First-principles data

Task: estimate the BEEF-vdW result for T′-phase La2CuO4.
Answer: DOS near EF (about ±0.2 eV) 0.143 states/eV per atom

Q: What does PBE0 give for Al3PBiSb (space group P3m1, trigonal)?
A: The computed bandgap is 1.1 eV.

Task: estimate the HSE06+D3 result for AgNCO (space group Cmcm, orthorhombic) ((010) biaxial strain, ε∥ = +1.6%, ε⊥ = 0) (remark: doubtful: it relaxed to a cell whose proportions differ from the given one's by over 8%).
Answer: computed bandgap 3.6 eV
Experimentally, unstrained AgNCO (Cmcm) has an optical gap of 4.0 eV (optical).

Task: estimate the HSE result for CaLaPt2Zn2 (space group P-3m1) (remark: doubtful).
Answer: DOS near EF (about ±0.2 eV) 0.560 states/eV per atom

Task: estimate the optB88-vdW result for Ta2Zr2GeSi (space group P4mm, tetragonal).
Answer: DOS near EF (about ±0.2 eV) 0.676 states/eV per atom

Q: What does CAM-B3LYP give for SrCdAsI (space group R-3m, rhombohedral) (under biaxial strain of -2% in the (0001) plane) (remark: doubtful: the k-mesh, or the interpolation on it, may be too coarse)?
A: The computed bandgap is 4.8 eV.

Q: What does GGA-PBEsol give for Y3Sc2In2N7 (space group R-3m, rhombohedral)?
A: The electron effective mass m* is 0.40 m_e.

Task: estimate the r²SCAN result for InGa2AlAs4 (space group Pmm2, orthorhombic) (remark: without LO-TO splitting).
Answer: highest-frequency Γ mode without LO–TO splitting 372 cm^-1

Q: What does r²SCAN give for Mo2Al3 (space group P4/m)?
A: The D_calc is 6.001 g cm⁻³, the avg. NN distance rNN is 2.580 Å, the a-axis lattice constant is 6.439 Å, the c is 3.642 Å and the mean bond length between the Mo site and its 12 nearest neighbours is 2.806 Å.

Q: What does GGA-PBEsol give for CuGaSSe (space group I212121)?
A: The atomic volume is 20 Å³ per atom.

Task: estimate the GGA-PBEsol result for MgGa2Se4 (space group Fd-3m, cubic) (remark: doubtful).
Answer: relative permittivity εr (electronic contribution, averaged over directions) 9.128 and zero-frequency electronic refractive index (directional average) 3.021

Task: estimate the HSE06+BSE result for HfGeO4 (space group C2/m, monoclinic).
Answer: binding energy of the lowest Q = 0 exciton 0.584 eV, first bright exciton energy EX 5.154 eV and refractive index at 589 nm including excitonic effects 1.994

Task: estimate the OFR2 result for SrZn2SnSi (space group I4mm, tetragonal) (remark: doubtful: it includes the strain energy of another functional's geometry).
Answer: ΔHf -0.3 eV/atom

Task: estimate the HSEsol result for Cu2CrGaO4 (space group C2/m, monoclinic).
Answer: computed bandgap 2.9 eV
Measurements on CuGa0.5Cr0.5O2 (alloy, rhombohedral delafossite, R-3m) find an optical gap of 3.2 eV (film, 10 K, UV-Vis transmittance).

Task: estimate the MS2 result for NaBeP (space group P63/mmc).
Answer: atomic volume 17 Å³ per atom

Q: What does MACE-MPA-0+D3(BJ) (machine-learned potential) give for tellurantimony (Sb2Te3) (ε_[1-100] = -0.8%, uniaxial)?
A: The strain-induced change in total energy is 0.222 meV/atom and the uniaxial tensile stress (negative in compression) is -0.284 GPa.